Calculated properties

Formula & Symmetry & Case & measured & Theory & Remark & Result \\
\hline
VMoN$_{2}$ & Amm2 & - & - & r²SCAN+D3(BJ)+SOC & - & formation energy from the elements -0.97 eV/atom \\
21R-SiC & R3m & - & SiC (P3m1): volume 10.34 Å³/atom (diffraction) & GFN1-xTB (tight binding) & - & atomic volume 11.3 Å³ per atom \\
La4CuGa & P4/mmm & - & - & PBEsol & - & average DOS within approximately ±0.2 eV of the Fermi level 1.056 states/eV per atom; modulus of rigidity (Hill average) 16.95 GPa; modulus of elasticity (Hill average) 43.25 GPa; elastic constant C$_{11}$ 62.59 GPa; elastic constant C$_{12}$ 39.12 GPa; elastic constant C$_{13}$ 21.38 GPa \\
low cristobalite (silicon(IV) oxide) & - & under biaxial strain of +2% in the (100) plane, other dimensions fixed & unstrained SiO2 (P42/mnm): optical gap 8.75 eV (single crystal, 290 K, optical absorption threshold) & EV93 & - & calculated direct band gap 5.745 eV \\
BaSn2Te3 & P-3m1 & - & - & PBEsol & doubtful & average electronic part of the relative permittivity 17.36; mean long-wavelength refractive index 4.166 \\
ordered Cd$_{0.75}$Zn$_{0.25}$Se$_{0.75}$Te$_{0.25}$ & Cm & uniaxial [100] strain of -1.5% & - & Stillinger-Weber (force field) & - & total energy per atom referenced to zero strain 1.430 meV/atom; tension-positive uniaxial stress -1.100 GPa \\
Hf$_{3}$TaC & Pm$\bar{3}$m & - & - & HISS & - & bulk elastic modulus 167 GPa \\
copper(I) chromite (CuCrO$_{2}$) & Cmcm & pressure: 6 GPa & - & MACE-MPA-0+D3(BJ) (machine-learned potential) & doubtful: it relaxed to a cell whose proportions differ from the given one's by over 8% & maximum zone-centre vibrational frequency of the computational cell 684.0 cm^-1 \\